Calculated properties

Calculations on TaS₄ in No. 124 with WC yield a V/N of 18.3 A^3/atom.
With PET-MAD-S 1.6 (machine-learned potential), we obtain for elpasolite caesium silver bismuth bromide (uniaxial strain ε = -0.75% along [111]) a V/N of 36.3 A^3/atom.
Calculations on orthorhombic platinum monosilicide with SevenNet-l3i5 (machine-learned potential) yield a V/N of 15.4 A^3/atom. Experimentally, PtSi (Pnma) has a volume of 14.79 Å³/atom (diffraction).
Calculations on ReSSe in No. 186 (at p = 1 GPa) with rev-vdW-DF2 yield a V/N of 18.2 A^3/atom.